Ag6AsPS8 in Pm, -2.4% uniaxial deformation along [100] | HSE06 | calculated E_g (direct): 1.849 eV | strain energy E_s: 2.313 meV atom⁻¹ | uniaxial stress (tension positive): -1.338 GPa
Ga2InPAs2 in Cm | HISS | calculated E_g (direct): 1.547 eV
BaB2ZrO6 in R-3 | HSE06 | formation energy from the elements: -3.11 eV per atom
Ni2ZrSi2 in I4/mmm, +1.5% uniaxial deformation along [001] | r²SCAN+rVV10 | mean atomic volume: 13.5 Å3/atom; vs measured: unstrained Ni2ZrSi2 (I4/mmm): volume 13.61 Å³/atom (diffraction)
SnCdCu2S2Se2 in C2, (001) plane strained biaxially by +1.5%, remaining dimensions unchanged | r2SCAN (remark: without LO-TO splitting) | ω_max(Γ): 308 1/cm
PtBa3O4 in I4/mmm, biaxially strained by -0.5% in the (001) plane | r2SCAN | unit cell dimension a: 6.367 Å | c lattice constant: 7.134 Å | ρ: 7.706 g/cc | average nearest-neighbor distance ⟨d_NN⟩: 2.301 Å | smallest first-neighbour distance of platinum: 2.036 Å | distance from Pt to its farthest first-shell neighbor: 2.036 Å
Cd2AgSc in Fm-3m, using the ScAgZn2 cell parameters | HSE06 | average DOS within approximately ±0.2 eV of the Fermi level: 0.297 states/eV per atom | mean Fermi velocity ⟨v_F⟩: 7.235 10⁵ m/s
Al2InSc2N5 in R-3m | PET-MAD-S 1.6 (machine-learned potential) | Hill shear modulus: 151.6 GPa | Young's modulus (Voigt–Reuss–Hill average): 370.1 GPa | C11: 438.5 GPa | C12: 130.5 GPa | C13: 89.57 GPa | C33: 491.9 GPa